DFT results

At the DFT-HSE06 level, a neutral C vacancy in hexagonal Ti4C2PSe (P-6m2, #187) (supercell of 32 atoms) shows an electronic DOS in a window of about ±0.4 eV centered on the Fermi energy of 0.316 states/eV per atom.
According to DFT-PBEsol, a neutral Pt vacancy (next to 4 In and 8 Pt) in tetragonal WPt6In intermetallic (P4/mmm, #123) (supercell of 32 atoms) has an electronic DOS in a window of about ±0.4 eV centered on the Fermi energy of 0.641 states/eV per atom.
At the SCAN level, Ta4AuSiC2 (P-6m2) shows an electronic DOS in a window of about ±0.4 eV centered on the Fermi energy of 0.399 states/eV per atom.
According to optB88-vdW, Br replacing N (site 1 of 2) in trigonal tantalum nitride Ta2N (P-31m, #162) (1/9 substitution) has an electronic DOS in a window of about ±0.4 eV centered on the Fermi energy of 0.536 states/eV per atom.
At the DFT (LDA) level, SnSb3 (Pmm2) shows an electronic DOS in a window of about ±0.4 eV centered on the Fermi energy of 0.446 states/eV per atom.
At the DFT-PBEsol level, Ca2Pd2Cu4P5 (I4/mmm) shows an electronic DOS in a window of about ±0.4 eV centered on the Fermi energy of 0.290 states/eV per atom.
At the DFT-PBEsol level, neutral antisite Cu on the Sb sublattice in orthorhombic AgCuSbS4 (Imma, #74) (supercell of 28 atoms) shows an electronic DOS in a window of about ±0.4 eV centered on the Fermi energy of 0.526 states/eV per atom.
At the DFT-HSE06 level, monoclinic GeSiC3 (Cm, #8) shows an electronic DOS in a window of about ±0.4 eV centered on the Fermi energy of 0.104 states/eV per atom.
At the DFT-HSE06 level, a neutral Mo-on-Te antisite (site 2 of 4) in W2TiMoTe8 (P-6m2) (36-atom cell) shows an electronic DOS in a window of about ±0.4 eV centered on the Fermi energy of 0.199 states/eV per atom.
According to DFT-r2SCAN, tetragonal Li3MgW2Pd18 intermetallic (I4mm, #107) has an electronic DOS in a window of about ±0.4 eV centered on the Fermi energy of 0.744 states/eV per atom and an energy of mixing ΔE_mix (reference states: Mg2WPd9 and Li2WPd9, both in space group P4/mmm) of 2.875 meV atom⁻¹.
According to HISS, monoclinic Mg2La3Ag intermetallic (C2/m, #12) has an electronic DOS in a window of about ±0.4 eV centered on the Fermi energy of 0.818 states/eV per atom.
At the r2SCAN+SOC level, a neutral C vacancy (next to 4 Nb and 2 Ti) in TiNb4TaC6 (P1) (36-atom cell) shows an electronic DOS in a window of about ±0.4 eV centered on the Fermi energy of 0.323 states/eV per atom.
According to AM05, Ag5Sn (R32) has an electronic DOS in a window of about ±0.4 eV centered on the Fermi energy of 0.271 states/eV per atom.
At the HSE12 level, a neutral Cu-on-Ga antisite (4-fold site) in Ca3Cu8Ga3 (P-1) (28-atom cell) shows an electronic DOS in a window of about ±0.4 eV centered on the Fermi energy of 0.301 states/eV per atom.
At the rMS-RPBEl level, cubic iridium cobalt copper silicide IrCoCuSi (F-43m, #216) shows an electronic DOS in a window of about ±0.4 eV centered on the Fermi energy of 0.549 states/eV per atom.
At the DFT-r2SCAN level, Mn replacing Fe in tetragonal Nb2Fe intermetallic (I4/mcm, #140) (1/8 substitution) shows an electronic DOS in a window of about ±0.4 eV centered on the Fermi energy of 1.119 states/eV per atom.
At the DFT-PBEsol level, Heusler TiCo2Al (Fm-3m) shows an electronic DOS in a window of about ±0.4 eV centered on the Fermi energy of 0.581 states/eV per atom, a spin polarisation of the electronic states near the Fermi level of 38.13 % and a maximum spin magnetic moment on a single atom of 0.567 Bohr magnetons. In experiments on TiCo2Al (Fm-3m), the ordered moment is 0.35 μB (for Co).
At the HISS level, I substituting for Te (site 2 of 4) in NbMo3Se4Te4 (P3m1) (25% I) (remark: doubtful: the average over energy may be far from the value at the Fermi level itself, and can even change the other way) shows an electronic DOS in a window of about ±0.4 eV centered on the Fermi energy of 0.096 states/eV per atom.
According to DFT-HSE06, Fe replacing Ni in tetragonal zirconium nickel silicide ZrNi2Si2 (I4/mmm, #139) (1/10 substitution) has an electronic DOS in a window of about ±0.4 eV centered on the Fermi energy of 0.378 states/eV per atom.
According to r2SCAN+SOC, Ti2Ni-type Hf2Rh has an electronic DOS in a window of about ±0.4 eV centered on the Fermi energy of 0.810 states/eV per atom.
According to r2SCAN+rVV10, a neutral Al vacancy (next to 4 Ag and 8 Al) in monoclinic Ag3Al5 intermetallic (P2/m, #10) (supercell of 32 atoms) has an electronic DOS in a window of about ±0.4 eV centered on the Fermi energy of 0.322 states/eV per atom.
According to HISS, Hg replacing Au (next to 1 Au, 1 In and 6 Sn) in hexagonal Au2InSn3 intermetallic (P-6m2, #187) (1/12 substitution) has an electronic DOS in a window of about ±0.4 eV centered on the Fermi energy of 0.380 states/eV per atom.
At the BEEF-vdW level, Ni substituting for Ag in phi-AgIn2 (I4/mcm) (1 in 8) shows an electronic DOS in a window of about ±0.4 eV centered on the Fermi energy of 0.449 states/eV per atom.
At the DFT-r2SCAN level, Na replacing Sr in orthorhombic strontium palladium indium arsenide Sr2Pd4InAs3 (C222, #21) (1/6 substitution) shows an electronic DOS in a window of about ±0.4 eV centered on the Fermi energy of 0.505 states/eV per atom.